Calculated properties

crystal & space group & system & lab value & theory & remark & result \\
\hline
CN$_3$Nb$_2$Ta$_6$ & P2/m, monoclinic & neutral missing nitrogen atom (VN) (site 1 of 3), supercell of 24 atoms & - & DFT (PBEsol) & - & density of states N(E) averaged over approximately E$_F$ ± 0.4 eV 0.526 states/eV per atom \\
NiSi$_3$Sr & I4mm, tetragonal & - & - & DFT (r2SCAN) & - & density of states N(E) averaged over approximately E$_F$ ± 0.4 eV 0.309 states/eV per atom \\
D022 vanadium trialuminide & - & lead at the aluminum position (Pb$_{Al}$) (site 1 of 2), 1 of 27 replaced & - & SevenNet-l3i5 (machine-learned potential) & - & substitutional energy 1.8 eV \\
(100)-oriented CdO$_6$SnW surface & P4$_2$nm, tetragonal & d$_{slab}$ = 7.3 Å & - & GAM & - & ionisation energy 7.3 eV \\
GeO$_4$Pb & Pnc2, orthorhombic & - & - & TM & - & E$_f$ -1.3 eV atom⁻¹ \\
MgMnO$_2$ & P2$_1$/m, monoclinic & neutral oxygen self-interstitial (O$_{i}$), 32-atom supercell, referenced to the pure elements & - & DFT (r2SCAN) & - & E$_{form}$ 2.1 eV \\
AgF$_6$GaRb & C2, monoclinic & - & - & DFT (PBEsol) & - & softest optical mode frequency at q = 0 (negative if unstable) 47.10 1/cm \\
monoclinic copper germanium sulfide & - & - & density = 4.36 g/cm³, a = 6.44, b = 11.32, c = 6.43 Å (on the paper's own axes) & hybrid DFT (HSE06) & - & theoretical density 4.404 g/cc; mean nearest-neighbour distance 2.243 Å; length of lattice vector a 6.455 Å; lattice parameter b 11.32 Å; c-axis length 6.442 Å; β (conventional cell) 108.5 degrees \\
(010)-oriented HfRh$_3$Zr$_2$ surface & Immm, orthorhombic & d$_{slab}$ = 8.7 Å & - & DFT (PBEsol) & - & density of states N(E) averaged over approximately E$_F$ ± 0.2 eV 0.805 states/eV per atom \\
Al$_2$BrITe$_2$ & Cm, monoclinic & bismuth at the tellurium position (BiTe) (site 1 of 2), 1 of 12 replaced & - & HSE06+D3(BJ) & - & calculated largest energy gap near the Fermi level 2.080 eV; calculated gap between the highest occupied and lowest unoccupied levels 0.000 eV \\
PdScSn & P-62c, hexagonal & nickel at the palladium position (NiPd) (10-fold site), 1 of 12 replaced & - & vdW-DF3-opt2 & - & density of states N(E) averaged over approximately E$_F$ ± 0.4 eV 0.422 states/eV per atom \\
(100)-oriented bismuth oxyselenide surface & C2/c, monoclinic & d$_{slab}$ = 12.4 Å & - & DFT (PBEsol) & - & specific surface energy 0.2 J/m2 \\
CaCs$_2$F$_6$Mn & Fm-3m, cubic & chlorine at the fluorine position (ClF), 1 of 18 replaced & - & PBEsol+DMFT & - & largest lasting magnetic moment of any d shell in the paramagnetic regime 4.930 μB; maximum instantaneous local moment of a d shell 4.937 μB \\
(100)-oriented AuCaZn$_3$ surface & I4mm, tetragonal & d$_{slab}$ = 6.1 Å & - & PET-OMat-S (machine-learned potential) & - & specific surface energy 0.7 J/m2 \\
(10-10)-oriented La$_3$Pt$_2$RhSn$_3$ surface & P-62m, hexagonal & d$_{slab}$ = 6.6 Å & - & hybrid DFT (HSE06) & - & density of states N(E) averaged over approximately E$_F$ ± 0.2 eV 0.339 states/eV per atom \\
BaGaIrSr & R3m, rhombohedral & - & - & PET-OMAD-S (machine-learned potential) & without LO-TO splitting & top zone-centre optical mode 209 1/cm \\